Computed values

Task: estimate the PBE result for CdSc₂S₄ [I4̄, tetragonal] (on the lattice of CdAl2S4).
Answer: calculated band gap 2.27 eV
When unstrained CdSc2S4 (spinel, Fd-3m) is measured, the optical gap is 2.3 eV (optical absorption).

Q: What does GW (G0W0@PBE) give for NaBiHf2O6 [P4/mmm] (at 20 GPa)?
A: The calculated min. direct gap is 3.864 eV.

Q: What does PBEsol give for Cd₅Zn₃SSe₇ [R3m, rhombohedral] (-3.6% biaxial strain in the (0001) plane)?
A: The calculated band gap is 0.26 eV.

Q: What does LDA give for SbB₅N₆ [P6̄m2, hexagonal] (remark: doubtful: it includes the strain energy of another functional's geometry)?
A: The formation energy per atom is 0.40 eV/atom.

Q: What does LDA give for Cr₂SbTe [P6̄m2, hexagonal] (+1.2% biaxial strain in the (0001) plane)?
A: The electronic DOS in a window of about ±0.2 eV centered on the Fermi energy is 0.647 states/eV per atom, the mean carrier speed at the Fermi energy is 3.314 10⁵ m/s, the spin polarization ratio near the Fermi energy is 35.95 % and the largest on-site spin moment is 3.171 μ_B.

Task: estimate the PET-MAD-S 1.6 (machine-learned potential) result for In2AsSb [Pmn21].
Answer: formation energy per atom -0.29 eV/atom

Task: estimate the PBEsol result for aluminium trifluoride [Pm3̄m, cubic].
Answer: calculated band gap 7.43 eV
Experiment gives AlF3 (R-3c) a band gap of 11.0 eV (approximate value).

Task: estimate the HSE06@PBE result for PbSnO₂ [Pma2, orthorhombic].
Answer: calculated min. direct gap 2.675 eV

Task: estimate the HSEsol result for NaGeNO [Pca2₁, orthorhombic] (+3% shear strain between [001] and [010]).
Answer: calculated band gap 4.41 eV

Task: estimate the PET-OMat-S (machine-learned potential) result for Ca₂AuAgSb₄ [P4̄m2, tetragonal].
Answer: V/N 25.5 Å³ per atom

Task: estimate the PBEsol result for SrCaHfMnO₆ [Pmmm, orthorhombic] (on the lattice of SrCaTiMnO6).
Answer: mean nearest-neighbour (NN) spacing 2.017 Å and ⟨dNN⟩ (Hf site, 6-fold coordination) 1.961 Å

Q: What does SCAN give for AuCuSn₂ [Pnnm, orthorhombic]?
A: The electronic DOS in a window of about ±0.2 eV centered on the Fermi energy is 0.312 states/eV per atom.

Q: What does PBE give for SrCaFe₂Bi₄ [P4mm, tetragonal] (remark: not the ground state)?
A: The spin polarization ratio near the Fermi energy is -43.94 % and the largest on-site spin moment is 2.679 μ_B.

Task: estimate the GFN1-xTB (tight binding) result for AlB3P4 [Imm2] (remark: doubtful: it relaxed to a cell whose proportions differ from the given one's by over 8%).
Answer: V/N 19.2 Å³ per atom

Task: estimate the PBE+D3(BJ) result for Hf₂TiSe₆ [R3̄, rhombohedral] (remark: doubtful).
Answer: electronic DOS in a window of about ±0.2 eV centered on the Fermi energy 0.136 states/eV per atom

Task: estimate the LDA result for Ni₆GaSi [P4/mmm, tetragonal] (+1% uniaxial strain along [110]).
Answer: electronic DOS in a window of about ±0.2 eV centered on the Fermi energy 0.930 states/eV per atom, E(ε) − E(0) 0.797 meV/atom and stress along the uniaxial loading direction (positive for tension) 2.533 GPa

Q: What does PBE give for a freestanding sheet of hafnium(IV) sulfide (+1% uniaxial strain along a shortest lattice vector)?
A: The electron affinity χ is 5.07 eV.

Task: estimate the PBEsol result for MgZn₂O₃ [Cm, monoclinic] (Cm order with 50% unlike pairs).
Answer: unit-cell edge length a 11.77 Å, unit-cell edge length b 3.259 Å, length of lattice vector c 7.648 Å, theoretical density 4.747 g/cm3, mean nearest-neighbour (NN) spacing 1.968 Å and β angle of the conventional unit cell 104.4 °

Q: What does PBE give for α-dilanthanum trisulfide (+0.5% biaxial strain in the (001) plane)?
A: The E(ε) − E(0) is 0.484 meV/atom and the average in-plane normal stress (+ tensile, − compressive) is 0.600 GPa.

Q: What does PBE+D3(BJ) give for In₃TeSeS [Cm, monoclinic] (+1% biaxial strain in the (100) plane)?
A: The unit-cell edge length a is 20.44 Å, the unit-cell edge length b is 4.121 Å, the length of lattice vector c is 9.963 Å, the theoretical density is 5.182 g/cm3, the mean nearest-neighbour (NN) spacing is 2.648 Å and the shortest S–X distance (X in the first shell) is 2.541 Å.

Q: What does PW91 give for NaBr₂F [P4/mmm, tetragonal] (remark: doubtful: the gap is so narrow that the bands may be inverted)?
A: The harmonic average of the effective mass of holes over crystal directions is 1.036 m0.

Q: What does r2SCAN give for CrTiCN [P4/mmm, tetragonal] (-2% uniaxial strain along [100]) (remark: not the ground state)?
A: The electronic DOS in a window of about ±0.2 eV centered on the Fermi energy is 0.227 states/eV per atom, the mean carrier speed at the Fermi energy is 3.755 10⁵ m/s, the spin polarization ratio near the Fermi energy is 50.95 % and the largest on-site spin moment is 2.265 μ_B.

Q: What does rev-vdW-DF2 give for cobalt metastannate [R3̄, rhombohedral] (remark: not the ground state)?
A: The V/N is 11.4 Å³ per atom.

Task: estimate the GLLB-SC result for ZnGaAlO₄ [Imma, orthorhombic].
Answer: calculated min. direct gap 5.597 eV

Task: estimate the PET-OMat-S (machine-learned potential) result for Li₂InPb [Fm3̄m, cubic].
Answer: V/N 21.0 Å³ per atom

Q: What does r2SCAN give for NbMoN2 [P-6m2] (+6.75% shear strain between [0001] and [1-100])?
A: The mean nearest-neighbour (NN) spacing is 2.141 Å, the shortest Nb–X distance (X in the first shell) is 2.153 Å and the maximum first-shell bond length around niobium is 2.306 Å.

Q: What does MACE-MPA-0 (machine-learned potential) give for Sn₂TeS [P4/mmm, tetragonal]?
A: The wavenumber of the lowest-lying optical phonon at the Brillouin zone centre (negative if imaginary) is -121.7 cm^-1.

Q: What does PBE+D3(BJ) give for ScNbN₂I₂ [P6̄m2, hexagonal] (-1.5% uniaxial strain along [0001], other dimensions held)?
A: The mean nearest-neighbour (NN) spacing is 2.272 Å, the shortest I–X distance (X in the first shell) is 2.842 Å and the maximum first-shell bond length around iodine is 2.842 Å.

Task: estimate the PBEsol result for SrAlGe [P6̄m2, hexagonal] (on the lattice of BaAlGe) (remark: without LO-TO splitting).
Answer: highest Γ-point phonon frequency 338 cm^-1

Task: estimate the WC result for SnCO₄ [P2, monoclinic] (remark: doubtful: it includes the strain energy of another functional's geometry).
Answer: formation energy per atom -1.14 eV/atom

Task: estimate the PET-OMat-S (machine-learned potential) result for Na₄FeO₃ [Cc, monoclinic] (+1% uniaxial strain along [001]).
Answer: V/N 15.6 Å³ per atom
In the lab, unstrained Na4FeO3 (Cc) shows a volume of 14.99 Å³/atom (diffraction).

Task: estimate the LDA result for Ti5AlI2 [I4/mmm] (-3% uniaxial strain along [001]).
Answer: V/N 20.4 Å³ per atom